{"compound": "rhombohedral ordered Cd0.5Hg0.5O(11-20)", "space_group": "R-3m", "system": "7.0 Å film", "method": "TPSS", "theoretical lowest direct band-gap energy E_dir [eV]": 1.202}
{"compound": "tetragonal TmZnSn2(100)", "space_group": "P4/nmm", "system": "4.4 Å film", "method": "DFT-PBEsol", "average nearest-neighbor distance [Å]": 2.765, "vertical distance between the film's topmost and bottommost nuclei [Å]": 2.758, "smallest interatomic separation [Å]": 2.620}
{"compound": "monoclinic TiMo2NbC4", "space_group": "C2/m", "method": "DFT-PBEsol", "remark": "without LO-TO splitting", "highest optical phonon frequency at Γ [cm⁻¹]": 715}
{"compound": "MoCr3Rh4", "space_group": "I4/mmm", "method": "DFT-PBEsol", "remark": "not the ground state", "net spin moment [μB per atom]": 0.07}
{"compound": "tetragonal YRu2Zn2C", "space_group": "P4/mmm", "system": "N atom occupying a C lattice site, 1 in 4", "method": "DFT-HSE06", "D(E) averaged from about 0.4 eV below to about 0.4 eV above E_F [states/eV per atom]": 0.295}
{"compound": "triclinic InGa6As4Sb3", "space_group": "P1", "system": "neutral Sb on the As site (site 1 of 4), 28-atom cell", "method": "r2SCAN+rVV10", "theoretical largest gap near E_F [eV]": 0.257, "theoretical ε(lowest unoccupied) − ε(highest occupied) [eV]": 0.257}
{"compound": "tetragonal Ta3Mo", "space_group": "I4/mmm", "method": "optB86b-vdW", "theoretical band-gap energy [eV]": 0.00}
{"compound": "monoclinic I", "space_group": "C2", "system": "neutral single vacancy (site 3 of 4), 24-atom cell", "method": "optPBE-vdW", "total magnetization of the cell [μ_B]": 0.921, "largest atomic spin magnetic moment [μ_B]": 0.096}
{"compound": "AgIn4Bi", "space_group": "Pm", "system": "Pb substituting for In (site 3 of 4), 25% Pb", "method": "DFT-r2SCAN", "D(E) averaged from about 0.4 eV below to about 0.4 eV above E_F [states/eV per atom]": 0.426}
{"compound": "rhombohedral MgLuAlO4", "space_group": "R3m", "system": "neutral O monovacancy (next to 1 Al and 3 Mg), 28-atom cell, from the pure elements", "method": "SevenNet-0+D3(BJ) (machine-learned potential)", "energy of formation [eV]": 7.20}
{"compound": "trigonal Cs2NaMnH6", "space_group": "P-3m1", "system": "neutral Na monovacancy, 60-atom cell, from the pure elements", "method": "r2SCAN+rVV10", "energy of formation [eV]": 0.97}
{"compound": "SrAl", "space_group": "R-3m", "method": "r2SCAN+rVV10", "volume per atom [Å3/atom]": 36.7}
{"compound": "hexagonal La6In2Al(10-10)", "space_group": "P-62m", "system": "7.3 Å film", "method": "DFT-r2SCAN", "work function [eV]": 3.00}
{"compound": "hexagonal Cs3AgO", "space_group": "P6_3/mmc", "method": "DFT-HSE06", "enthalpy of formation [eV/atom]": -0.58}
{"compound": "rhombohedral Hf2ZrVN4", "space_group": "R3m", "method": "DFT-PBEsol", "lattice constant a [Å]": 3.143, "unit-cell parameter c [Å]": 30.24}
{"compound": "monoclinic Y6P2Sb3As", "space_group": "Cm", "method": "DFT-r2SCAN", "average bond length from Sb to its 6 closest atoms [Å]": 3.061, "average bond length from As to its 6 closest atoms [Å]": 2.951}
{"compound": "tetragonal PdAg8", "space_group": "I4/mmm", "method": "N12", "enthalpy of formation [eV/atom]": -0.04}
{"compound": "trigonal Rh2Pt7", "space_group": "P-31m", "system": "Ni atom occupying a Pt lattice site (next to 6 Pt and 6 Rh), 1 in 21", "method": "DFT-r2SCAN", "near-E_F spin polarization [%]": -7.71, "largest atomic spin magnetic moment [μ_B]": 1.207}
{"compound": "rhombohedral Sc2SbTe", "space_group": "R-3m", "method": "PET-MAD-S 1.6 (machine-learned potential)", "incompressibility [GPa]": 61}
{"compound": "In4Al4P3As5", "space_group": "Cm", "system": "neutral As-on-Al antisite (next to 1 As and 3 P), 32-atom cell, from the pure elements", "method": "vdW-DF3-opt2", "remark": "doubtful: it includes the strain energy of another functional's geometry", "energy of formation [eV]": 2.44}
{"compound": "trigonal Ta2CrMn8Al", "space_group": "P3m1", "system": "neutral Mn monovacancy (next to 3 Al, 6 Mn and 3 Ta), 36-atom cell, from the pure elements", "method": "PET-OMat-S (machine-learned potential)", "energy of formation [eV]": 2.61}
{"compound": "tetragonal ZnO", "space_group": "I4cm", "system": "Mg atom occupying a Zn lattice site, 1 in 16", "method": "DFT-HSE06", "theoretical largest gap near E_F [eV]": 2.766, "theoretical ε(lowest unoccupied) − ε(highest occupied) [eV]": 2.766, "experiment": "undoped ZnO (adamantine, P63mc): band gap = 3.3 eV (300 K)"}
{"compound": "o-LuFeO3", "method": "DFT-HSE06", "volume per atom [Å3/atom]": 11.0, "experiment": "volume = 10.94 Å³/atom (diffraction)"}
{"compound": "tetragonal NiAgCu2", "space_group": "P4/mmm", "system": "Fe atom occupying a Ni lattice site, 1 in 8", "method": "DFT-PBEsol", "substitutional energy [eV]": 0.47}
{"compound": "HfZr3N4", "space_group": "P4/mmm", "system": "(110) surface, 6.8 Å film", "method": "DFT-r2SCAN", "average nearest-neighbor distance [Å]": 2.214, "vertical distance between the film's topmost and bottommost nuclei [Å]": 4.777, "smallest interatomic separation [Å]": 2.130}
{"compound": "monoclinic ZrPt2S6", "space_group": "C2/m", "method": "r2SCAN+D3(BJ)", "harmonic mean of the directional hole effective masses [m_0]": 1.880}
{"compound": "triclinic In7PbO12", "space_group": "P1", "system": "close pair", "method": "r2SCAN+SOC", "theoretical largest gap near E_F [eV]": 0.787, "theoretical ε(lowest unoccupied) − ε(highest occupied) [eV]": 0.787}
{"compound": "cubic Ta3SiGe4", "space_group": "P-43m", "method": "DFT-PBEsol", "remark": "doubtful: the cell and its end members may not have kept one structure", "energy relative to the composition-weighted average of SiGe and TaGe in their F-43m forms [meV per atom]": 94.77}
{"compound": "tetragonal PdAu6Cu", "space_group": "P4/mmm", "system": "neutral O interstitial, 32-atom cell, from the pure elements", "method": "DFT-PBEsol", "energy of formation [eV]": 1.30}
{"compound": "CaRh2GaGe", "space_group": "P4/nmm", "system": "(100) surface, 4.1 Å film", "method": "DFT-r2SCAN", "surface energy per unit area [J m-2]": 1.31}
{"compound": "tetragonal Mg3AuZn2", "space_group": "P4/mmm", "method": "DFT-HSE06", "theoretical band-gap energy [eV]": 0.00}
{"compound": "Hg2GeSiAs4", "space_group": "I-4", "system": "Au substituting for Hg (site 1 of 2), 1 in 8", "method": "DFT-HSE06", "remark": "doubtful: it includes the strain energy of another functional's geometry", "substitutional energy [eV]": 0.60}